Computed values

Compound & Space group & Case & Functional & Remark & top zone-centre optical mode [cm-1] & observed \\
\hline
SrH4As2O8 & P-1, triclinic & - & SevenNet-0 (machine-learned potential) & without LO-TO splitting & 3279 & - \\
Ga2AlAs3 & Imm2 & +1.6% biaxial strain in the (001) plane & CHGNet 0.3.0 (machine-learned potential) & without LO-TO splitting & 205 & - \\
ordered Hg0.5Cd0.5Se & P3m1, trigonal & pressurized to 1 GPa & Stillinger-Weber (force field) & without LO-TO splitting & 253 & - \\
ordered Cs0.5Na0.5F & P4/mmm, tetragonal & - & DFT (PBEsol) & without LO-TO splitting & 253 & - \\
MoSiC2 & P6_3mc, hexagonal & under biaxial strain of +1% in the (0001) plane & DFT (PBE) & without LO-TO splitting & 734 & - \\
HfS2 (hafnium sulfide) & P4_2/nmc, tetragonal & - & DFT-LDA & without LO-TO splitting & 387 & HfS2 (1T, P-3m1): highest zone-centre phonon = 337.4 cm⁻¹ (single crystal, 300 K, Raman scattering) \\
TiSiO4 & P2, monoclinic & - & rigid-ion Morse (force field) & without LO-TO splitting & 1028 & - \\
NaMoSO & R3m, rhombohedral & - & PET-OMAD-S (machine-learned potential) & without LO-TO splitting & 497 & - \\
InGaSe3 (indium gallium selenide) & R32, rhombohedral & - & MACE-MPA-0 (machine-learned potential) & without LO-TO splitting & 192 & - \\
CSi9 & R3m & - & MACE-MPA-0 (machine-learned potential) & without LO-TO splitting & 627 & - \\
K2TeCl3I3 & R3m, rhombohedral & - & PET-OMat-S (machine-learned potential) & without LO-TO splitting & 229 & - \\
Ga4TeSe2S & P3m1, trigonal & under biaxial strain of -3.6% in the (0001) plane & PET-MAD-S 1.6+D3(BJ) (machine-learned potential) & without LO-TO splitting & 348 & - \\
filled skutterudite SrOs4Sb12 & - & - & PET-OMAD-S (machine-learned potential) & without LO-TO splitting & 195 & - \\
Pb4TiRuTa2O12 & I4/mmm, tetragonal & - & MACE-MPA-0 (machine-learned potential) & without LO-TO splitting & 800 & - \\
BaCd2P2 (barium cadmium phosphide) & P-3m1, trigonal & under biaxial strain of +0.5% in the (11-20) plane & DFT (PBE) & without LO-TO splitting & 242 & unstrained BaCd2P2 (P-3m1): highest zone-centre phonon = 262 cm⁻¹ (powder, Raman) \\
InAl3AsSb3 & R3m & - & SevenNet-l3i5 (machine-learned potential) & without LO-TO splitting & 305 & - \\
Ca2AuN (calcium gold nitride) & Fm-3m, cubic & - & LAK & without LO-TO splitting & 232 & - \\
cubic BaMoO3 & - & pressurized to 4 GPa & DFT (PBE) & without LO-TO splitting & 554 & - \\
cubic perovskite BaSnO3 & - & relaxed from Pm-3m & DFT (PBEsol) & without LO-TO splitting & 605 & highest zone-centre phonon = 723 cm⁻¹ (cubic perovskite, single crystal, LO3 mode, flux-grown, far-IR spectroscopy) \\
TiN (titanium nitride) & - & uniaxial ε_[001] = +2%, ε⊥ = 0 & PET-OMat-S (machine-learned potential) & without LO-TO splitting & 483 & - \\
CdHgSSe & P3m1, trigonal & uniaxial strain ∥ [11-20]: -0.75% & DFT (PBE) & without LO-TO splitting & 233 & - \\
Sn2Ge5Si5 & P3m1, trigonal & - & GFN1-xTB (tight binding) & without LO-TO splitting & 385 & - \\
ordered MoSe0.5Te1.5 & P3m1, trigonal & uniaxial strain ∥ [11-20]: -1% & PET-MAD-S 1.6+D3(BJ) (machine-learned potential) & without LO-TO splitting & 315 & - \\
ordered Sn0.5Ge0.25Si0.25 & R3m, rhombohedral & pressurized to 1 GPa & DFT (PBEsol) & without LO-TO splitting & 371 & - \\
Ni3SO6 & R3 & - & PET-OMat-S (machine-learned potential) & without LO-TO splitting & 704 & - \\
HfSnS4 (hafnium tin sulfide) & P-3m1, trigonal & +2.4% (0001) biaxial strain, out-of-plane dimension fixed & PBE+D3(BJ) & without LO-TO splitting & 336 & - \\
TiPBr & P3m1, trigonal & under biaxial strain of -1% in the (0001) plane & PBE+D3(BJ) & without LO-TO splitting & 396 & - \\
Ga2AlBN4 & Cm, monoclinic & - & DFT (PBEsol) & without LO-TO splitting & 814 & - \\
1T-HfSe2 & P-3m1 & - & rev-vdW-DF2 & without LO-TO splitting & 215 & - \\
AlB2-type YB2 & - & - & DFT (PBEsol) & without LO-TO splitting & 622 & - \\
Mg-Bi compound MgBi & P-6m2, hexagonal & under biaxial strain of -1% in the (0001) plane & DFT (PBEsol) & without LO-TO splitting & 200 & - \\
Cs3NbO8 (cesium niobium oxide) & I-42m, tetragonal & - & MACE-MPA-0 (machine-learned potential) & without LO-TO splitting & 818 & highest zone-centre phonon = 835 cm⁻¹ (powder, room-temperature Raman) \\